## ordered Si0.125Ge0.875 (space group P-43m), (111) biaxial strain, ε = -1.6%
GFN1-xTB (tight binding) results
energy relative to the unstrained cell: 5.623 meV/atom
mean in-plane stress, positive in tension: -2.377 GPa

## double perovskite LiLa2RuO6, uniaxial strain ε = +1.5% along [010]
r2SCAN results
remark: not the ground state
largest spin moment on one atom: 1.580 μB
experimental value: unstrained LiLa2RuO6 (P21/c): ordered moment 2.2 μB (for Ru, give or take 0.2, by neutron diffraction)

## AuBi3 intermetallic (space group P4/mmm)
PBEsol results
lattice constant a: 3.153 Å
lattice constant c: 12.13 Å
density: 11.35 g/cm³
mean distance to the nearest neighbour: 2.860 Å

## HfTaSi4 (hafnium tantalum silicide) (space group F222), [100]–[010] shear strain: +1.2%
PBE results
density of states within about 0.2 eV of the Fermi level: 0.230 states/eV per atom
energy relative to the unstrained cell: 0.751 meV/atom
shear stress: 1.305 GPa